In experiments on I3Sb (R-3) at ambient pressure, the band gap is 2.1 eV (single crystal, 295 K, optical absorption). We ran LDA on trigonal I3Sb (under an applied pressure of 2 GPa) and found that its theoretical energy band gap is 1.8 eV.
Experimentally, Ga0.75Al0.25As (alloy, F-43m) has a band gap of 1.81 eV (film, 300 K, direct, reflectivity). We ran HSE06 on ordered Ga0.75Al0.25As [Pm] (shear strain of +1.5% between the [001] and [100] directions) and found that its theoretical energy band gap is 1.2 eV.
We ran PBEsol on Ta3Nb3C2N4 [Cm] (at 5 GPa) and found that its theoretical energy band gap is 0.0 eV.
As measured, unstrained Zr0.5Ti0.5O2 (alloy, Pbcn) has a band gap of 3.65 eV (diffuse reflectance at room temperature). When ordered Zr0.5Ti0.5O2 [P2/c] (-1.2% equibiaxial strain in (001)) is calculated with PBEsol, the theoretical energy band gap is 2.9 eV.